Calculated properties

trigonal MoSeS (#164) | PBE+D3(BJ) | calculated band gap 0.7 eV; vs observed: MoSeS (P3m1): optical gap = 1.68 eV (film, 1 layer, photoluminescence)